DFT results

DFT-PBEsol predicts that tetragonal SiS2 (I-42d) (-4.5% uniaxial strain along [100]) (remark: without LO-TO splitting) has a top optical phonon of 542 cm-1. As measured, unstrained SiS2 (bulk chain structure of edge-sharing tetrahedra, Ibam) has a highest zone-centre phonon of 630 cm⁻¹ (Raman).

DFT-r2SCAN gives ScGaN2 (P3m1) (+5.4% shear strain between [11-20] and [0001]) a mean electron mass of 0.27 m_e.

rev-vdW-DF2 gives Hf3SSe5 (R3, No. 146) (+0.5% biaxial strain parallel to (0001)) a mean electron mass of 0.47 m_e.

DFT (LDA) predicts that TiWN2 (P-6m2, No. 187) (P-6m2-type order, 25% pairs of dissimilar atoms) has a density of states within about 0.4 eV of the Fermi level of 0.248 states/eV per atom.

rev-vdW-DF2 predicts that fluorite-type scandium dihydride (Fm-3m, No. 225) has a volume of 9.0 Å³/atom. When it is measured, the volume is 9.12 Å³/atom (diffraction).

DFT-PBEsol gives titanium monosilicide (TiSi) (Cmmm, No. 65) (-0.8% biaxial strain parallel to (010)) a density of states within about 0.2 eV of the Fermi level of 0.552 states/eV per atom, an energy relative to the unstrained cell of 1.441 meV/atom and a mean in-plane stress, positive in tension of -1.723 GPa.

DFT (LDA) gives ordered AlAs0.5Sb0.5 (P3m1, No. 156) (+1% strain applied along the [1-100] axis) a mean transverse strain of -0.249 %.

DFT-PBEsol gives CoCuSi2 (Pmn21) (-1.5% biaxial strain in the (100) plane) a density of states within about 0.2 eV of the Fermi level of 0.358 states/eV per atom.